| Crystal | Space group | Case | Method | Remark | Result | measured |
|---|---|---|---|---|---|---|
| Ti3Cu4 | I4/mmm | +2% biaxial strain in the (001) plane | LDA | - | density of states within about 0.2 eV of the Fermi energy 0.629 states/eV per atom; spin polarisation of the electronic states near the Fermi level 0.29 %; maximum site-projected spin moment 0.086 μ_B | unstrained Ti3Cu4 (I4/mmm): ordered moment 0.17 μB (single crystal, for Ti, 5 K, single-crystal neutron diffraction) |
| ZrTaFeAl3 | R3m | - | LDA | - | magnetic moment 0.22 μB/atom | - |
| TiSnSe4 | P-3m1 | - | HSE06+D3(BJ) | - | K0 44 GPa | - |
| InAl4As4Sb | I-4m2, No. 119 | - | r2SCAN | - | density ρ 4.250 g/cm^3; mean NN distance 2.510 Å; cell parameter a 4.145 Å; lattice constant c 29.29 Å; average distance from the In site to its 4 nearest neighbors 2.621 Å | - |
| SnBr2 | C2/m | - | LDA | - | calculated lowest direct band-gap energy E_dir 1.895 eV | SnBr2 (Pnma): band gap 3.4 eV |
| layered perovskite Rb2MgF4 | - | ε_[100] = +3%, uniaxial | LDA | - | frequency of the lowest Γ-point optical mode (negative values denote imaginary frequencies) 85.13 cm-1 | - |
| Ag5Al | P4/mmm, No. 123 | ε_[100] = -1.5%, uniaxial | LDA | - | V/N 15.8 Å^3/atom | - |
| CuAu-ordered copper aluminum diselenide | P-4m2, No. 115 | ε_[110] = -0.8%, uniaxial | rVV10 | without LO-TO splitting | highest optical phonon frequency at Γ 353 cm-1 | - |
| NiCoS2 | R-3m, No. 166 | - | r2SCAN | without LO-TO splitting | highest optical phonon frequency at Γ 444 cm-1 | - |
| CaLuTeSe | R3m, No. 160 | - | PBEsol | - | Debye temperature from elastic constants 259.6 K | - |
| ScZr3C | Pm-3m, No. 221 | lattice fixed to that of ScZr3O | HSE06 | - | frequency of the lowest Γ-point optical mode (negative values denote imaginary frequencies) 115.1 cm-1 | - |
| HfZr3Se6Te2 | P3m1, No. 156 | under biaxial strain of +0.75% in the (0001) plane | LDA | - | density of states within about 0.4 eV of the Fermi energy 0.242 states/eV per atom | - |
| Mg3Y2Sc | P4/mmm, No. 123 | - | PBEsol | - | cell parameter a 3.686 Å; lattice constant c 11.16 Å; density ρ 3.240 g/cm^3; mean NN distance 3.176 Å | - |
| Ca2PbTe3 | P-3m1 | - | r2SCAN | doubtful | electron effective mass 0.27 mₑ | - |
| YHfGa6 | P4/mmm | - | PBEsol | without LO-TO splitting | highest optical phonon frequency at Γ 223 cm-1 | - |
| Pt3Ag2Cu | P-3m1, No. 164 | - | LDA+SOC | - | calculated VBM–CBM gap 0.00 eV | - |
| SrCaZnN2 | I4mm, No. 107 | - | PBEsol | - | formation energy from the elements -0.71 eV atom⁻¹ | - |
| aluminum monotelluride | R-3m, No. 166 | initial space group C2/m | rev-vdW-DF2 | without LO-TO splitting | highest optical phonon frequency at Γ 430 cm-1 | - |
| Pb2Ge3C | Cm | - | LDA | - | frequency of the lowest Γ-point optical mode (negative values denote imaginary frequencies) 47.63 cm-1 | - |
| Ca2AgGa | P4/mmm, No. 123 | - | HSEsol | - | V/N 24.4 Å^3/atom | - |
| Co2HfGe2 | I4/mmm, No. 139 | - | r2SCAN | - | density of states within about 0.2 eV of the Fermi energy 0.517 states/eV per atom | - |
| CdHg3STe3 | Amm2 | - | PET-OMat-S (machine-learned potential) | - | V/N 34.1 Å^3/atom | - |
| LaHf2Ga2 | I4/mmm, No. 139 | - | r2SCAN | - | density of states within about 0.2 eV of the Fermi energy 1.098 states/eV per atom | - |
| Hf4InPC2 | P-6m2 | - | r2SCAN+SOC | - | density of states within about 0.2 eV of the Fermi energy 0.345 states/eV per atom | - |